Computed values

With SevenNet-0 (machine-learned potential), we obtain for CoPt2Ni [C2/m] a volume per atom of 13.5 A^3/atom. With r2SCAN+rVV10, we obtain for CuCoP [F-43m] (remark: doubtful: a missing or small moment may come from starting with too little spin, or none) a near-Fermi-level density of states (DOS, window half-width ≈ 0.2 eV) of 0.766 states/eV per atom and a mean magnitude of the group velocity on the Fermi surface of 4.702 10⁵ m/s. With GW (G₀W₀@PBEsol), we obtain for LaAl [Pm-3m] (in the unit cell of YAl) a calculated energy band gap of 0.00 eV. As measured, unstrained LaAl (Cmcm) has a band gap of 0 eV (a metal, no gap). With rev-vdW-DF2, we obtain for bromine(V) fluoride (BrF5) [Cmc21] a calculated energy band gap of 3.76 eV. Calculations on PtRhCu6 [P4/mmm] with AM05 yield an E_form of -0.03 eV/atom. With mBEEF, we obtain for CdZnSeTe [R3m] an E_form of -0.54 eV/atom. Calculations on Ga4Sb3P [P-43m] (-3% [111] uniaxial strain) with CHGNet 0.3.0 (machine-learned potential) yield an elastic strain energy of 2.550 meV atom⁻¹ and a σ (uniaxial, tension positive) of -0.998 GPa. Calculations on CaHN [Pnma] (in the unit cell of SrHN) with PBEsol yield a minimum optical phonon frequency ω_min at the Γ point (imaginary modes negative) of -52.71 1/cm, an average high-frequency dielectric constant of 4.701 and a polarization-averaged long-wavelength refractive index of 2.168. Calculations on LaZr3N4 [Cmmm] with rMS-RPBEl (remark: doubtful: it includes the strain energy of another functional's geometry) yield an E_form of -1.47 eV/atom. With PBEsol, we obtain for lanthanum chromium oxide (LaCrO3) [R-3c] (remark: not the ground state) an E_form of -2.82 eV/atom. Measurements on LaCrO3 (Pnma) find a formation enthalpy of -1536 kJ/mol, or -3.184 eV/atom (298.15 K, from solid-state cell emf measured at 875-1175 K). Calculations on Zn3InAlS6 [R3m] with r2SCAN+D3(BJ) yield a minimum optical phonon frequency ω_min at the Γ point (imaginary modes negative) of 33.54 1/cm. With HISS, we obtain for In3AlP3As [Cm] a calculated energy band gap of 2.04 eV.